First-principles data

At the LDA level, zirconium orthogermanate [Cmmm] (at 6 GPa) shows a calculated smallest direct gap of 1.518 eV.
When unstrained AlSb (zincblende, F-43m) is measured, the smallest direct gap is 2.22 eV (298 K, electroreflectance). At the PBEsol level, wurtzite aluminium antimonide (-2.25% biaxial strain in the (0001) plane) shows a calculated smallest direct gap of 1.278 eV.
According to HSE06, ZrMo2O8 [C2/c] (+2% uniaxial strain along [100], other dimensions held) has a calculated smallest direct gap of 4.425 eV.
Experiment gives unstrained CuNbO3 (C2/m) a smallest direct gap of 2.09 eV (powder, diffuse reflectance). At the HSE06 level, CuNbO3 [C2/m] (+2.4% biaxial strain in the (001) plane, other dimensions held) shows a calculated smallest direct gap of 2.146 eV.
At the HSE06 level, AlNaS2 [R3m] shows a calculated smallest direct gap of 4.037 eV.
At the HSE06 level, Al2Au2S3Se [C2] (on the lattice of Ag2Al2S3Se) shows a calculated smallest direct gap of 3.123 eV.
At the GW (G0W0 from HSE06) level, Ca2GeS4Sn [P2/m] shows a calculated smallest direct gap of 2.036 eV.
At the r²SCAN level, Al4As3InNP [Cm] shows a calculated smallest direct gap of 1.118 eV.
Experiment gives Bi6Ca4O13 (Amm2) a band gap of 2.82 eV (powder, diffuse reflectance). At the HSE06 level, Bi6Ca4O13 [Amm2] shows a calculated smallest direct gap of 2.934 eV.
According to HSE06, NbO5V [P4/nmm] (at 3 GPa) has a calculated smallest direct gap of 3.161 eV.
At the GW (G0W0 from r²SCAN) level, AgCuS6Sc2Sn2 [Cm] (+1% uniaxial strain along [100]) shows a calculated smallest direct gap of 2.354 eV.
When unstrained MoTe2 (P63/mmc) is measured, the smallest direct gap is 1.03 eV (room-temperature photoluminescence). According to HSE06, hexagonal molybdenum(IV) telluride (+1% biaxial strain in the (0001) plane) has a calculated smallest direct gap of 1.319 eV.
According to PBEsol, N2ZnZr [I-42d] has a calculated smallest direct gap of 2.332 eV.
At the MVS level, BiInTe3 [P21/m] shows a calculated smallest direct gap of 1.184 eV.
According to HSE06+D3(BJ), Br3ClGe2Y4 [Cm] has a calculated smallest direct gap of 0.513 eV.
According to HISS, Y2C3N6 [C2/m] (-4.5% biaxial strain in the (001) plane) has a calculated smallest direct gap of 4.184 eV, an energy relative to the unstrained cell of 31.31 meV/atom and a mean in-plane stress, positive in tension of -9.517 GPa.
According to r²SCAN, AgAlMgTe3 [Cm] has a calculated smallest direct gap of 1.279 eV.
According to B3PW91, CGePt2Zr2 [R3m] has a calculated smallest direct gap of 1.167 eV.
According to MN12-SX, GaBNP [P3m1] has a calculated smallest direct gap of 1.260 eV.
In experiments on unstrained SiC (cubic, F-43m), the smallest direct gap is 6.0 eV (300 K). According to PBEsol, carborundum [C2/m] (-1.2% uniaxial strain along [100]) (remark: doubtful: the gap is so narrow that the bands may be crossed or inverted) has a calculated smallest direct gap of 0.909 eV.
When GaP (P63mc) is measured, the band gap is 2.19 eV (nanostructure, film, 10 K, photoluminescence excitation). At the rMS-RPBEl level, wurtzite gallium monophosphide (+3% biaxial strain in the (11-20) plane, other dimensions held) (remark: doubtful: the cell may not be fully relaxed) shows a calculated smallest direct gap of 1.394 eV.
When Sc2S3 (Fddd) is measured, the band gap is 2.78 eV. At the HSE12+SOC level, discandium trisulfide [R-3] shows a calculated smallest direct gap of 3.163 eV.
At the rMS-RPBEl level, AgAl2CuO4 [P-6m2] (+1% biaxial strain in the (0001) plane) shows a calculated smallest direct gap of 2.155 eV.
At the TPSS level, orthorhombic caesium lead bromide (+1.2% uniaxial strain along [100]) shows a calculated smallest direct gap of 3.176 eV.
At the r²SCAN+D3(BJ)-ATM level, CaGe4O9 [C2] (+0.5% biaxial strain in the (010) plane) shows a calculated smallest direct gap of 3.975 eV.
According to HSE06, F6SnSr [R-3m] has a calculated smallest direct gap of 7.304 eV.
According to PBEsol, Ba2Lu2Ag2SeS5 [Cm] has a calculated smallest direct gap of 0.930 eV.
Experiment gives BN (hexagonal layered, P63/mmc) a smallest direct gap of 6.36 eV (film, 300 K, photocurrent excitation spectroscopy). At the r²SCAN+rVV10 level, h-boron nitride [P63/mmc] (-0.75% uniaxial strain along [1-100]) shows a calculated smallest direct gap of 5.194 eV.
When unstrained LiInTe2 (tetragonal, I-42d) is measured, the band gap is 1.5 eV (direct). At the HSE06 level, lithium indium ditelluride [P-3m1] (-1.5% uniaxial strain along [11-20]) shows a calculated smallest direct gap of 1.475 eV, an energy relative to the unstrained cell of 1.073 meV/atom and a uniaxial stress, positive in tension of -0.871 GPa.
At the ωB97X level, Ba2NaOSb [P4/mmm] shows a calculated smallest direct gap of 4.368 eV.
According to vdW-DF-cx, CdSnTe4Zn2 [I-4] has a calculated smallest direct gap of 1.513 eV.
According to WC, Ba4SeTe3 [Cmmm] has a calculated smallest direct gap of 1.419 eV.